Calculated properties

Compound, Space group, Method, Remark, Result, lab value
InGa2As3, "I-4m2, No. 119", PET-OMAD-S (machine-learned potential), -, elastic constant C44 40.00 GPa; Poisson's ratio (Hill average) 0.282; Vickers hardness (empirical estimate) 4.582 GPa; longitudinal speed of sound in a polycrystal 4.301 km/s; transverse speed of sound in a polycrystal 2.368 km/s; elastic Debye temperature 270.5 K, -
niobium arsenide, "I4_1md, No. 109", PET-OMAD-S (machine-learned potential), -, elastic constant C44 76.71 GPa; Poisson's ratio (Hill average) 0.290; longitudinal speed of sound in a polycrystal 5.618 km/s; transverse speed of sound in a polycrystal 3.053 km/s; elastic Debye temperature 392.8 K, "Debye temperature 450 K (Weyl semimetal phase, single crystal, calorimetric, thermal relaxation calorimetry)"
Ru2GeTi, P4/mmm, MACE-MPA-0 (machine-learned potential), -, elastic constant C44 97.81 GPa; Poisson's ratio (Hill average) 0.309; longitudinal speed of sound in a polycrystal 6.431 km/s; transverse speed of sound in a polycrystal 3.379 km/s; elastic Debye temperature 465.6 K, "Ru2GeTi (Fm-3m): Debye temperature 487 K (polycrystal, calorimetric, low-temperature heat capacity)"
SrWSe4, "I4_1/a, No. 88", PET-OMAD-S (machine-learned potential), -, elastic constant C44 11.91 GPa; Poisson's ratio (Hill average) 0.369; longitudinal speed of sound in a polycrystal 2.807 km/s; transverse speed of sound in a polycrystal 1.278 km/s; elastic Debye temperature 140.3 K, -
K4CdSb2, R-3m, PET-MAD-S 1.6 (machine-learned potential), -, elastic constant C44 2.14 GPa; Poisson's ratio (Hill average) 0.320; longitudinal speed of sound in a polycrystal 2.697 km/s; transverse speed of sound in a polycrystal 1.389 km/s; elastic Debye temperature 130.2 K, -
Ti2TaWN2, P4mm, PET-OMat-S (machine-learned potential), -, elastic constant C44 80.10 GPa; Poisson's ratio (Hill average) 0.311; longitudinal speed of sound in a polycrystal 5.554 km/s; transverse speed of sound in a polycrystal 2.911 km/s; elastic Debye temperature 417.4 K, -
Ti2PtAl, "I4/mmm, No. 139", EAM (force field), doubtful: it relaxed to a cell whose proportions differ from the given one's by over 8%, elastic constant C44 47.19 GPa; Poisson's ratio (Hill average) 0.385; longitudinal speed of sound in a polycrystal 4.524 km/s; transverse speed of sound in a polycrystal 1.958 km/s; elastic Debye temperature 258.6 K, -
HfZr2N3, "P-3m1, No. 164", SevenNet-0 (machine-learned potential), -, elastic constant C44 121.3 GPa; Poisson's ratio (Hill average) 0.337; longitudinal speed of sound in a polycrystal 6.569 km/s; transverse speed of sound in a polycrystal 3.255 km/s; elastic Debye temperature 473.8 K, -
Al3P2As, "I-4m2, No. 119", GFN1-xTB (tight binding), -, elastic constant C44 45.47 GPa; Poisson's ratio (Hill average) 0.284; Vickers hardness (empirical estimate) 5.256 GPa; longitudinal speed of sound in a polycrystal 6.414 km/s; transverse speed of sound in a polycrystal 3.521 km/s; elastic Debye temperature 420.4 K, -
tantalum phosphide, "I4_1md, No. 109", DFT (PBEsol), -, elastic constant C44 117.5 GPa; Poisson's ratio (Hill average) 0.266; longitudinal speed of sound in a polycrystal 5.798 km/s; transverse speed of sound in a polycrystal 3.272 km/s; elastic Debye temperature 434.9 K, -
CuAu-ordered GaP0.5As0.5, -, PET-OMAD-S (machine-learned potential), -, elastic constant C44 53.20 GPa; Poisson's ratio (Hill average) 0.261; Vickers hardness (empirical estimate) 6.121 GPa; longitudinal speed of sound in a polycrystal 5.130 km/s; transverse speed of sound in a polycrystal 2.916 km/s; elastic Debye temperature 347.8 K, -
ScCu2Al, Fm-3m, DFT (PBEsol), -, elastic constant C44 72.32 GPa; Poisson's ratio (Hill average) 0.304; longitudinal speed of sound in a polycrystal 5.744 km/s; transverse speed of sound in a polycrystal 3.046 km/s; elastic Debye temperature 416.4 K, -